Calculated properties

According to DFT-HSE06, the (11-20) face of HgZn2S3 (R3m, No. 160) (7.8 Å film) has a theoretical lowest direct bandgap of 2.721 eV.
At the DFT-HSE06 level, the (11-20) face of Pt2NiSi4 (R-3m, No. 166) (3.8 Å film) shows an electron work function of 5.01 eV.
At the DFT (LDA) level, the Au(Ni) defect in RhNiP (P4/nmm, No. 129) (1 in 8) shows a density of states within about 0.4 eV of the Fermi energy of 0.260 states/eV per atom.
At the vdW-DF level, the (100) face of Mg2GaAl2 (P2/m, No. 10) (13.0 Å film) shows a theoretical bandgap of 0.00 eV.
At the DFT-PBEsol level, the Nb(Ti) defect (3-fold site) in Ti2WC2 (R3m, No. 160) (1 in 14) shows a density of states within about 0.4 eV of the Fermi energy of 0.323 states/eV per atom.
According to r2SCAN+rVV10, the (100) face of PbTe3 (P4/nmm, No. 129) (6.7 Å film) (remark: doubtful) has a density of states within about 0.2 eV of the Fermi energy of 0.308 states/eV per atom.
According to r2SCAN+rVV10, B2 YAl has a formation energy of -0.46 eV per atom.
At the DFT-r2SCAN level, the (100) face of CuInSn (P4/nmm, No. 129) (4.5 Å film) shows an average nearest-neighbor distance of 2.641 Å, a film thickness t from the outermost nuclear positions of 2.310 Å and a shortest interatomic distance of 2.619 Å.
At the DFT-PBEsol level, the Mo(Ta)^× defect in TaNbMoP3 (Cm, No. 8) (36-atom cell, from the pure elements) shows an E_f of 0.56 eV.
At the DFT (LDA) level, Sn6GaGe8C3 (P1) (far pair) shows a density of states within about 0.4 eV of the Fermi energy of 0.120 states/eV per atom.
When Cr2TeO6 (P42/mnm) is measured, the ordered moment is 2.45 μB (powder, for Cr, 4.2 K, neutron diffraction). According to HSE03, inverse trirutile Cr2TeO6 has a largest atomic spin magnetic moment of 2.602 μ_B.
At the rev-vdW-DF2 level, La2Pd3AgGe4 (C222, No. 21) shows a density of states within about 0.4 eV of the Fermi energy of 0.479 states/eV per atom.